{"formula": "O3SrTi", "sg": "Amm2", "xc": "DFT-PBE", "remark": "without LO-TO splitting", "highest phonon wavenumber at q = 0 (without LO–TO splitting) [cm⁻¹]": 543, "measured": "O3SrTi (cubic perovskite, Pm-3m): highest zone-centre phonon = 544 cm⁻¹ (single crystal, 300 K, infrared ellipsometry)"}
{"formula": "Sc3BSn", "sg": "Pm-3m", "xc": "DFT (r2SCAN)", "remark": "without LO-TO splitting", "highest phonon wavenumber at q = 0 (without LO–TO splitting) [cm⁻¹]": 490}